First-principles data

| formula | symmetry | case | method | result | lab value |
|---|---|---|---|---|---|
| SnBiBr | P3m1 | - | rVV10 | formation energy -0.32 eV/atom | - |
| Li2SrGa2 | I4/mmm | +2% biaxial strain in the (001) plane | GGA-PBEsol | lattice constant a 4.891 Å; lattice constant c 9.182 Å; density 3.643 g/cm³; mean distance to the nearest neighbour 2.706 Å; longest distance from Ga to its first shell of neighbours 2.677 Å; strain normal to the (001) plane -1.126 % | - |
| Cd3S2Se | Cm | biaxially strained by -2.25% in the (100) plane | GGA-PBEsol | lattice constant a 15.81 Å; lattice constant b 4.094 Å; lattice constant c 9.735 Å; density 5.226 g/cm³; mean distance to the nearest neighbour 2.529 Å; shortest distance from Cd to its first shell of neighbours 2.509 Å | - |
| YScNb2O8 | P1 | - | GGA-PBE | volume 11.7 Å³/atom | - |
| IrNi2Cu2 | R-3m | at the lattice parameters of CoNi2Cu2 | r²SCAN | computed band gap 0.00 eV | - |
| ZrNF (zirconium nitride fluoride) | F-43m | under uniaxial strain of -0.5% in the [001] direction | PET-OMat-S (machine-learned potential) | energy relative to the unstrained cell 0.324 meV/atom; uniaxial stress, positive in tension -1.810 GPa | - |
| Sm3TbFe4O12 | P-42m | - | PBE+U | volume 11.7 Å³/atom | - |
| TiS2 | P-3m1 | +1% biaxial strain in the (0001) plane | PBE+D3(BJ) | volume 18.2 Å³/atom | unstrained TiS2 (P-3m1): volume = 18.96 Å³/atom (diffraction) |